We ran PET-OMat-S (machine-learned potential) on MnRu6Al in P4/mmm (remark: without LO-TO splitting) and found that its highest-frequency Γ mode without LO–TO splitting is 287 cm⁻¹.
We ran DFT-LDA on H4ScNF4 in I4/mcm and found that its formation energy is -2.4 eV atom⁻¹. Experiment gives H4ScNF4 (phase not stated) a formation enthalpy of -2163 kJ/mol (298 K).
We ran GGA-PBE on MgTiSc2 in Pmm2 (at 8 GPa) and found that its density of electronic states g(E) within roughly 0.2 eV on either side of the Fermi level is 1.462 states/eV per atom.
When cobalt in Fm-3m is calculated with r²SCAN, the density of electronic states g(E) within roughly 0.2 eV on either side of the Fermi level is 0.647 states/eV per atom, the mean carrier speed at the Fermi energy is 5.387 10⁵ m/s, the spin polarisation near the Fermi level is -60.91 %, the G_Hill is 111.1 GPa, the Hill-averaged Young's modulus is 284.5 GPa and the elastic tensor component C11 is 293.5 GPa. Experimentally, it has a Young's modulus of 199.7 GPa (β (fcc), 298 K) and a C11 of 225 GPa (298 K). Experimentally, Co (P63/mmc) has a shear modulus of 76.5 GPa.
When tin monosulfide in F-43m is calculated with WC (remark: doubtful: it includes the strain energy of another functional's geometry), the total energy with respect to the Cmcm structure is 369.7 meV atom⁻¹.
When WTaTe4 in P-6m2 is calculated with rev-vdW-DF2, the ρ is 9.250 g/cm3, the mean NN distance is 2.770 Å, the unit-cell parameter a is 3.604 Å, the c is 13.96 Å and the average Ta-site bond length (6 nearest neighbors) is 2.792 Å.
When FePdNi6 in P4/mmm is calculated with GGA-PBEsol, the volume is 11 A^3/atom.
We ran DFT-LDA on WO2Cl in P4/mmm (+1.6% biaxial strain in the (001) plane) (remark: doubtful: the k-mesh, or the interpolation on it, may be too coarse) and found that its c is 4.743 Å, its shortest Cl nearest-neighbour distance is 2.371 Å, its distance from chlorine to the furthest atom in its first coordination sphere is 2.371 Å and its strain perpendicular to the (001) plane is -0.533 %.
When CrTiNbN3 in P3m1 is calculated with PET-OMat-S (machine-learned potential), the formation energy is -1.0 eV atom⁻¹.
When CrNbN2 in R-3m is calculated with GGA-PBEsol, the unit-cell parameter a is 3.038 Å, the c is 14.15 Å, the ρ is 7.614 g/cm3 and the mean NN distance is 2.086 Å.
We ran AM05 on Zn2SSe in P3m1 (+1.5% uniaxial deformation along [11-20]) and found that its volume is 21 A^3/atom.
When NaZnCO3F in P-6m2 (pressurized to 4 GPa) is calculated with GW (G0W0@PBE), the calculated minimum direct band gap is 4.833 eV.
When ScInO3 in R32 is calculated with mBJ, the calculated energy gap is 4.9 eV.
When Pb3Ge2Te5 in R-3m (biaxially strained by +2% in the (10-10) plane) is calculated with GGA-PBEsol, the energy difference ΔE with respect to the unstrained lattice is 6.182 meV atom⁻¹ and the average in-plane normal stress (+ tensile, − compressive) is 1.651 GPa.
We ran HSE06@PBE on a sheet of Hf2ZrS3Se3 (+1% uniaxial strain along a shortest lattice vector) and found that its calculated minimum direct band gap is 1.795 eV.
We ran PET-OMAD-S (machine-learned potential) on HfZrTiN3 in Imm2 (+0.8% uniaxial deformation along [100]) and found that its volume is 11 A^3/atom.
We ran B3PW91 on wurtzite boron nitride and found that its calculated minimum direct band gap is 10.21 eV. When BN (hexagonal (layered), P63/mmc) is measured, the smallest direct gap is 6.42 eV (film, 300 K, photocurrent excitation spectroscopy).
We ran GGA-PBE on Ti4Co7Ge6 in Im-3m (pressurized to 4.5 GPa) and found that its calculated energy gap is 0.0 eV.
When In2GaNAs2 in Imm2 (biaxially strained by +1.6% in the (010) plane) is calculated with PET-OMat-S (machine-learned potential), the volume is 23 A^3/atom.
We ran GGA-PBE on lead hafnate in Pm-3m (in the unit cell of PbTiO3) (remark: without LO-TO splitting) and found that its highest-frequency Γ mode without LO–TO splitting is 782 cm⁻¹.
We ran HSE on HfSi2O6 in C2 and found that its calculated energy gap is 6.7 eV.
When In2Al2N3Sb in P3m1 (biaxially strained by -1% in the (0001) plane) is calculated with r2SCAN+D3(BJ), the strain perpendicular to the (0001) plane is 0.289 %.
We ran GW (G0W0@PBE) on lutetium tantalate in P-4m2 (pressurized to 1.5 GPa) (remark: doubtful: the step to a band edge, which was taken from another method's bands, may not hold here) and found that its calculated minimum direct band gap is 2.531 eV.
When Ba2ZrTiO6 in Fm-3m is calculated with GLLB-SC, the electron effective mass is 0.78 m₀.